Computed values

Within GW (G0W0@PBEsol), 4H-GaSe (uniaxially strained by -2% along [11-20]) is found to have a computed E_g (direct) of 2.083 eV. Experiment gives GaSe (P63mc) a band gap of 2.3 eV (film, 3 layers, 77 K, scanning tunnelling spectroscopy).
Within PET-OMat-S (machine-learned potential), cubic CoCu [Pm-3m, #221] is found to have a mean atomic volume of 11.3 Å³ per atom.